[r2SCAN] tetragonal Cd₄MgSe₅ (I4̄m2, #119), in the Cd₄MgS₅ lattice: ε∞ (isotropic average) = 5.859, n∞ (orientational average) = 2.421
[EV93] CsICl6 (R-3m): ε∞ (isotropic average) = 3.454, n∞ (orientational average) = 1.858, signed birefringence (nε − nω) = 0.106
[PBEsol] rhombohedral Ca₂ZrPbO₆ (R3, #146): ε∞ (isotropic average) = 5.062, n∞ (orientational average) = 2.250, signed birefringence (nε − nω) = -0.036
[SOGGA11] orthorhombic Sn₃GeC₄ (Amm2, #38): ε∞ (isotropic average) = 9.175, n∞ (orientational average) = 3.029
[r2SCAN] tetragonal Ba₂SiO₄ (I4/mmm, #139): ε∞ (isotropic average) = 3.948, n∞ (orientational average) = 1.987, signed birefringence (nε − nω) = -0.043; vs experiment: Ba2SiO4 (Pnma): refractive index = 1.83 (at 589 nm, greatest principal value, immersion)
[BLYP] delafossite AgAlO2 (R-3m), +4.5% shear strain between [0001] and [11-20]: ε∞ (isotropic average) = 5.603, n∞ (orientational average) = 2.367
[EV93] beta-Ge₃N₄, [11̄00], [112̄0] shear strain component = +3.6%: ε∞ (isotropic average) = 4.802, n∞ (orientational average) = 2.191; vs experiment: unstrained Ge3N4 (Fd-3m): refractive index = 2.4 (Brillouin scattering combined with laser ultrasonics)
[PBEsol] triclinic Cs₂Sb₂STe₂Se (P1, #1), in the Rb₂Sb₂STe₂Se lattice (remark: doubtful): ε∞ (isotropic average) = 8.023, n∞ (orientational average) = 2.832